First-principles data

Zr3TiNb2Sn2Pb [Amm2] was studied in PET-OMat-S (machine-learned potential), where its formation energy from the elements equals -0.22 eV atom⁻¹. Cs2SrMgBr6 [Fm-3m] was studied in r²SCAN, where its cell length a equals 11.31 Å. the (11-20) ordered AlP0.2As0.2Sb0.6 surface [R3m] (thickness t = 6.3 Å) was studied in mTASK, where its calculated lowest direct bandgap equals 0.755 eV. Within r2SCAN+rVV10, VCoSi [R-3m] (remark: doubtful: the gap is so narrow that the bands may be inverted) is found to have a harmonic average of the effective mass of holes over crystal directions of 1.269 mₑ. Within GGA-PBEsol, Cr_P^× (9-fold site) in MgCr6P4 [P-6m2] (supercell of 33 atoms) is found to have an average displacement of first-nearest-neighbor atoms away from the defect site of 0.008 Å and a maximum displacement of a host atom from its unrelaxed position of 0.019 Å. In_Mg (site 1 of 3) in CaMg5As4 [P-3m1] (sublattice concentration 1/35) was studied in HSE, where its calculated max. energy gap near EF equals 0.477 eV, its net μ_spin per cell equals 1 μB and its largest single-site spin moment (m_max) equals 0.279 μB. Within r²SCAN, Mo_Ag in chalcopyrite AgInS2 [I-42d] (sublattice concentration 1/8) (remark: doubtful) is found to have a net μ_spin per cell of 0.185 μB and a largest single-site spin moment (m_max) of 0.060 μB. F substituting for O in CdO [Fm-3m] (1 in 16) was studied in GGA-PBEsol, where its density of states within about 0.4 eV of the Fermi energy equals 0.037 states/eV per atom. Within r²SCAN, the (010) RuSn4 surface [Ccce] (thickness t = 11.8 Å) is found to have a workfunction of 4.01 eV. A (0001) film of CoNi3Cu2 (about 12 Å thick, with Pt for the outermost Ni) was studied in MGGAC, where its calculated E_gap equals 0.00 eV. Fe5Si3 [Im-3m] was studied in r²SCAN, where its net magnetization equals 0.50 μB per atom. Experiment gives Fe5Si3 (D8_8 (Mn5Si3 type), P63/mcm) a saturation moment per atom of 0.606 μB (0 K). Within r2SCAN+rVV10, Pb_In in Ge2BiInTe5 [P3m1] (sublattice concentration 1/4) is found to have a density of states within about 0.4 eV of the Fermi energy of 0.229 states/eV per atom. Within SevenNet-l3i5 (machine-learned potential), Sb_Se (site 2 of 4) in TiHf2TaSe8 [P2/m] (sublattice concentration 1/16) (remark: doubtful: it includes the strain energy of another functional's geometry) is found to have a substitution energy of 1.46 eV. O_N (next to 1 In and 5 Sc) in Sc4InGaN6 [Pm] (sublattice concentration 1/12) was studied in r²SCAN, where its substitution energy equals -2.37 eV. cobaltkieserite (H2CoSO5) was studied in r²SCAN, where its cell length a equals 6.863 Å, its length of lattice vector b equals 7.663 Å, its c-axis lattice parameter equals 7.406 Å and its ∠(a, c) of the conventional cell equals 116.5 °. In the lab, it shows a = 6.97, b = 7.595, c = 7.632 Å (monoclinic kieserite type (alpha), single crystal, 293 K, C2/c setting, single-crystal XRD, on the paper's own axes). Within B3LYP, LiCuRuBr6 [R3] (remark: doubtful) is found to have a calculated E_gap of 0.23 eV.